Computed values

| compound | space group | case | functional | result | experiment |
|---|---|---|---|---|---|
| Mg4MnSe4Te | I-4 | - | HSE06 | magnetic moment 0.5 μB/atom | - |
| MgCuAlTe3 | Cm | - | PBEsol | lowest optical phonon at the zone centre (negative if imaginary) 43.85 cm⁻¹ | - |
| ZrWSe2Te2 | P-3m1 | - | r²SCAN+rVV10 | formation energy -0.6 eV/atom | - |
| Ta3NbMo2 | I4/mmm | (001) in-plane biaxial strain of +1% | PBEsol | volume 17 Å³/atom | - |
| Ti2V4Pd3 | Fmm2 | +3% shear strain between [010] and [001] | r²SCAN | density of states within about 0.2 eV of the Fermi level 1.268 states/eV per atom; energy relative to the unstrained cell 3.304 meV/atom; shear stress 2.394 GPa | - |
| AgAl5 | P4/mmm | - | PET-OMat-S (machine-learned potential) | shear modulus (Hill average) 20.07 GPa; Young's modulus (Hill average) 55.44 GPa; elastic constant C11 106.0 GPa; elastic constant C12 63.60 GPa; elastic constant C13 61.31 GPa; elastic constant C33 116.3 GPa | - |
| Zr2TiVS8 | P-3m1 | - | LDA | formation energy -1.6 eV/atom | - |
| C8H6S2 | P2_1/c | - | r²SCAN+D3(BJ) | volume 11 Å³/atom | volume 11.00 Å³/atom (100 K, diffraction) |